Task: estimate the DFT (PBEsol) result for face-centered cubic Pt (at 1.5 gigapascals).
Answer: electron-phonon resistivity at 300 K 8.0 μΩ-cm
Experimentally, Pt (fcc, Fm-3m) at ambient pressure has a resistivity of 9.8 μΩ cm (273 K).

Q: What does DFT (PBEsol) give for fluorite-type NbH<sub>2</sub> ([001] axis strained by +2.4%, remaining dimensions unchanged)?
A: The electron-phonon resistivity at 300 K is 12.5 μΩ-cm.

Task: estimate the DFT (PBEsol) result for AlB2-type TaB2 (P6/mmm) (at 8 GPa) (remark: doubtful).
Answer: electron-phonon resistivity at 300 K 8.2 μΩ-cm
Experimentally, TaB2 (AlB2 type, P6/mmm) at ambient pressure has a resistivity of 33 μΩ cm.

Task: estimate the DFT (PBEsol) result for the tungsten vanadium nitride W<sub>2</sub>VN<sub>3</sub> (No. 187) (remark: doubtful).
Answer: electron-phonon resistivity at 300 K 20.6 μΩ-cm

Q: What does r2SCAN meta-GGA give for cubic Laves phase ZrW<sub>2</sub>?
A: The electron-phonon resistivity at 300 K is 11.5 μΩ-cm.

Q: What does DFT (PBEsol) give for γ-CuTi-type ZrAg?
A: The electron-phonon resistivity at 300 K is 14.7 μΩ-cm.

Task: estimate the r2SCAN meta-GGA result for fcc Ag (at 4.5 gigapascals).
Answer: electron-phonon resistivity at 300 K 1.5 μΩ-cm
As measured, Ag (Fm-3m) at ambient pressure has a resistivity of 1.59 μΩ cm (DC).

Q: What does DFT (PBEsol) give for Hf<sub>2</sub>InC MAX phase?
A: The electron-phonon resistivity at 300 K is 11.9 μΩ-cm.
When it is measured, the resistivity is 55 μΩ cm (211 MAX phase, 300 K).

Task: estimate the DFT (PBEsol) result for TaNbMo (I4mm).
Answer: electron-phonon resistivity at 300 K 9.1 μΩ-cm

Task: estimate the DFT (PBEsol) result for face-centered cubic Ir (at 2.5 gigapascals).
Answer: electron-phonon resistivity at 300 K 4.2 μΩ-cm
Experimentally, Ir (Fm-3m) at ambient pressure has a resistivity of 5.3 μΩ cm (293 K).

Q: What does r2SCAN meta-GGA give for Ta (No. 229) (+1% (001) biaxial strain)?
A: The electron-phonon resistivity at 300 K is 15.0 μΩ-cm.
Experiment gives unstrained Ta (Im-3m) a resistivity of 12.45 μΩ cm (293 K).

Q: What does DFT (PBEsol) give for rock-salt HfN (+2.4% (110) biaxial strain)?
A: The electron-phonon resistivity at 300 K is 12.8 μΩ-cm.
As measured, unstrained HfN (Fm-3m) has a resistivity of 33 μΩ cm (295 K, handbook value).

Task: estimate the r2SCAN meta-GGA result for TiNbAlC (P-6m2).
Answer: electron-phonon resistivity at 300 K 23.0 μΩ-cm
Experimentally, TiNbAlC (P63/mmc) has a resistivity of 78 μΩ cm (300 K).

Q: What does r2SCAN meta-GGA give for intermetallic TiW<sub>2</sub> (No. 164)?
A: The electron-phonon resistivity at 300 K is 15.5 μΩ-cm.

Task: estimate the DFT (PBEsol) result for TaRhAl2 (P4/mmm).
Answer: electron-phonon resistivity at 300 K 17.8 μΩ-cm

Task: estimate the r2SCAN meta-GGA result for intermetallic RuAl (No. 187) (cell parameters taken from RuCu).
Answer: electron-phonon resistivity at 300 K 10.7 μΩ-cm
When unstrained RuAl (Pm-3m) is measured, the resistivity is 14.3 μΩ cm (polycrystal, 300 K, van der Pauw).

Q: What does DFT (PBEsol) give for the tungsten vanadium nitride WVN<sub>2</sub> (No. 187)?
A: The electron-phonon resistivity at 300 K is 13.1 μΩ-cm.

Task: estimate the DFT (PBEsol) result for the yttrium carbide Y<sub>2</sub>C (No. 166).
Answer: electron-phonon resistivity at 300 K 49.6 μΩ-cm
Experiment gives it a resistivity of 217 μΩ cm (polycrystal, 300 K).

Task: estimate the r2SCAN meta-GGA result for rock-salt InTe (at 8 gigapascals).
Answer: electron-phonon resistivity at 300 K 11.1 μΩ-cm

Q: What does DFT (PBEsol) give for intermetallic AlCu (No. 194)?
A: The electron-phonon resistivity at 300 K is 8.1 μΩ-cm.
When AlCu (C2/m) is measured, the resistivity is 11.4 μΩ cm.

Q: What does DFT (PBEsol) give for intermetallic TiWMoNi (No. 216)?
A: The electron-phonon resistivity at 300 K is 48.3 μΩ-cm.

Q: What does DFT (PBEsol) give for intermetallic IrRhAl<sub>2</sub> (No. 123)?
A: The electron-phonon resistivity at 300 K is 5.8 μΩ-cm.

Task: estimate the DFT (PBEsol) result for intermetallic SrPt<sub>2</sub> (No. 227).
Answer: electron-phonon resistivity at 300 K 27.2 μΩ-cm

Q: What does r2SCAN meta-GGA give for TaVC (P3m1)?
A: The electron-phonon resistivity at 300 K is 23.3 μΩ-cm.